Calculated properties

Calculations on Al3 As5 Ga4 P2 in R3m, rhombohedral with GGA-PBEsol yield a volume per atom of 22 Å3/atom. With HISS, we obtain for Cd4 Fe1 Hf1 in F-43m, cubic (same cell size and shape as HfFeZn4) (remark: doubtful: the gap is so narrow that the bands may be crossed or inverted) a theoretical minimum vertical band gap of 0.190 eV. With r2SCAN meta-GGA, we obtain for TiAg in Pm-3m a formation energy from the elements of 0.1 eV/atom. Measurements on TiAg (P4/nmm) find a formation enthalpy of -3.199 kJ/mol (powder, direct synthesis calorimetry). Calculations on Cs2CrClBr5 in I4mm (-1.2% biaxial strain in the (001) plane) with rev-vdW-DF2+U yield a theoretical band gap of 0.0 eV.